First-principles data

orthorhombic gadolinium scandium oxide was studied in HSE06 hybrid DFT (remark: the magnetic order is undecided), where its largest atomic moment equals 6.86 μB, its magnetisation equals 0.00 T and its lead of parallel spins over the best other order equals -1 meV per magnetic atom.
Within r2SCAN meta-GGA, hafnium(I) chloride in No. 225 is found to have a formation energy of 0.14 eV/atom.
the (150) Zn5AuCa2 surface in No. 63 was studied in r2SCAN meta-GGA, where its work function equals 3.55 eV.
CuHo2Si3 in No. 69 was studied in r2SCAN meta-GGA, where its energy of the cheapest swap of two unlike atoms equals 0.40 eV.
Within r2SCAN meta-GGA, the (101) BiIn2Ce surface in No. 123 is found to have a work function of 3.35 eV.
Within HSE06 hybrid DFT, neodymium hafnium oxide in No. 227 (remark: 4f levels left out) is found to have a calculated band gap of 5.50 eV. Experimentally, it has a band gap of 5.0 eV (single crystal, ultraviolet absorption).
nickel(II) tungstate in No. 13 (start: r²SCAN) was studied in spin-polarised G0W0 from r²SCAN, where its margin from the conduction edge up to the lowest empty d level by G0W0 from r2SCAN equals 0.00 eV.
the (001) triniobium aluminide surface in No. 63 was studied in r2SCAN meta-GGA, where its work function equals 4.71 eV.